Calculated properties

With GGA-PBEsol, we obtain for CeSH (P6₃/mmc) a mass density of 6.042 g cm⁻³, an avg. NN distance rNN of 2.457 Å, a length of lattice vector a of 3.881 Å, a c-axis lattice parameter of 7.298 Å and a ⟨dNN⟩ (S site, 12-fold coordination) of 2.889 Å.
With optB86b-vdW, we obtain for LuZrN₂ (R3̄m) a density of states within about 0.2 eV of the Fermi energy of 0.239 states/eV per atom and an average Fermi velocity of 8.184 10⁵ m/s.
Calculations on WMo₃ (Immm) with PET-OMAD-S (machine-learned potential) yield a mean atomic volume of 15 A^3/atom.
With LAK, we obtain for Sn2GeSi5 (P3m1) an E_form of 0.2 eV per atom.
Calculations on ZrGa2-type TiAl₂ (+2.25% [100]/[001] shear strain) with HSE06 hybrid DFT yield a calculated energy gap of 0.0 eV.
With r2SCAN meta-GGA, we obtain for MgZn2Se3 (I-4m2) (-1% biaxial strain in the (001) plane) a calculated energy gap of 2.3 eV.
With DFT-LDA, we obtain for Sr₂HfS₄ (I4/mmm) a G_VRH of 34.19 GPa, an isotropic Young's modulus in the Voigt–Reuss–Hill (VRH) scheme of 88.63 GPa, an elastic constant C11 of 156.0 GPa, an elastic constant C12 of 26.22 GPa and an elastic constant C13 of 37.28 GPa.
With r²SCAN+D4, we obtain for TeBr₃ (Cm) a mean atomic volume of 35 A^3/atom.
Calculations on Mg₄ZnS₅ (I4̄m2) with mBJ yield a harmonic mean of the directional hole effective masses of 1.234 m₀.
Calculations on Al₄AsSb₃ (Amm2) with revTPSS yield a mean atomic volume of 28 A^3/atom.
With GGA-PBEsol, we obtain for Al₅C₃N (P6₃mc) ((101̄0)-plane biaxial strain: +3%, cell clamped out of plane) a calculated energy gap of 0.6 eV. In the lab, unstrained Al5C3N (alloy, P63/mmc) shows a band gap of 2.2 eV.
With HSE06+BSE, we obtain for LiZnPO4 (I-4) (+1% uniaxial strain along [100], other dimensions held) a binding energy of the first direct exciton of 1.273 eV, an E_opt (first bright exciton) of 5.827 eV and a BSE refractive index at 589 nm of 1.694.
Calculations on NiMoO₃ (R3̄) ((0001) biaxial strain, ε = +2%) with PET-OMat-S (machine-learned potential) (remark: doubtful: it relaxed to a cell whose proportions differ from the given one's by over 8%) yield an energy difference ΔE with respect to the unstrained lattice of 7.148 meV atom⁻¹ and an average in-plane stress (tensile positive) of 5.007 GPa.
Calculations on MgBeZn₂Se₄ (P3m1) with GGA-PBEsol yield a harmonic mean of the directional hole effective masses of 0.382 m₀, a G_VRH of 25.02 GPa, an isotropic Young's modulus in the Voigt–Reuss–Hill (VRH) scheme of 66.11 GPa, an elastic constant C11 of 95.54 GPa and an elastic constant C12 of 45.22 GPa.
Calculations on CaAg₅Si (P4/mmm) (with the lattice vectors of CaPd₅Si) with SCAN yield a density of states within about 0.2 eV of the Fermi energy of 0.339 states/eV per atom.
With DFT-LDA, we obtain for InAl2As3 (Imm2) (at 1 GPa) a mean atomic volume of 24 A^3/atom.